Computed values

PBE+D3(BJ) run on Td-WTe2, sheet, thickness 1 layer finished: formation energy = 0.05 eV per atom
PBEsol run on cubic ordered LiMgAs0.75P0.25 [P-43m] finished: formation energy = -0.74 eV per atom
PBEsol run on monoclinic ordered In0.5Ga0.5AlO3 [Cm] finished: formation energy = -2.45 eV per atom
LDA run on orthorhombic Hf2MgO5 [Cmcm] (remark: doubtful: it includes the strain energy of another functional's geometry) finished: formation energy = -3.72 eV per atom
r2SCAN+rVV10 run on In3Ga3AlBN8 [Cm] (remark: doubtful: it includes the strain energy of another functional's geometry) finished: formation energy = -0.43 eV per atom
PBE run on L12 LaPb3 [Pm-3m] finished: formation energy = -0.46 eV per atom; vs experiment: formation enthalpy -229.3 kJ/mol (300 K, direct isoperibol calorimetry)
PBE run on Ni2B [I4/mcm] finished: formation energy = -0.29 eV per atom; vs experiment: formation enthalpy -63.8 kJ/mol (tetragonal, 298 K)
LDA run on Al5GaSe4S2, sheet finished: formation energy = -0.75 eV per atom
PET-OMAD-S (machine-learned potential) run on YInSc4Ga2N8 [C222] finished: formation energy = -1.21 eV per atom
r2SCAN+D3(BJ)-ATM run on δ-SnAu [P63/mmc] (remark: doubtful: it includes the strain energy of another functional's geometry) finished: formation energy = -0.13 eV per atom; vs experiment: formation enthalpy -30.5 kJ/mol (at 273 K, by metal solution calorimetry)
r2SCAN+SOC run on trigonal InBP2 [P3m1] (remark: doubtful: it includes the strain energy of another functional's geometry) finished: formation energy = 0.08 eV per atom
PBEsol run on tetragonal Gd2O2Se [I4/mmm] finished: formation energy = -3.13 eV per atom
r2SCAN+rVV10 run on 3R-MoSSe [R3m], sheet, thickness 1 layer (remark: doubtful: it includes the strain energy of another functional's geometry) finished: formation energy = -0.82 eV per atom
LDA run on tetragonal SrNa2GeS4 [I-42m] finished: formation energy = -1.26 eV per atom
PET-OMat-S (machine-learned potential) run on MgAlB4 [Immm] finished: formation energy = -0.10 eV per atom
PBEsol run on rhombohedral ZnCdNCl [R3m] finished: formation energy = -0.18 eV per atom
rVV10 run on orthorhombic Sn2Pt3PdTi4Si2 [Cmm2] (remark: doubtful: it includes the strain energy of another functional's geometry) finished: formation energy = -0.69 eV per atom
PBE run on Na2TaSbO6 [P21/c] finished: formation energy = -2.12 eV per atom
PET-OMAD-S (machine-learned potential) run on orthorhombic TiSi [Cmmm] finished: formation energy = -0.62 eV per atom; vs experiment: TiSi (Pnma): formation enthalpy -145 kJ/mol (direct reaction calorimetry)
LDA run on tetragonal TlCsI2Br [P4/mmm] finished: formation energy = -1.28 eV per atom
PET-OMAD-S (machine-learned potential) run on TiNbGeSi3 [C2] finished: formation energy = -0.61 eV per atom
PBE run on LaVN2F2 [Imma] (remark: doubtful: it includes the strain energy of another functional's geometry) finished: formation energy = -2.10 eV per atom
PBE run on CaSnO3 [I4/mcm] finished: formation energy = -2.17 eV per atom
PBE run on TaNb3Mo2 [P-3m1] (remark: doubtful: it includes the strain energy of another functional's geometry) finished: formation energy = -0.05 eV per atom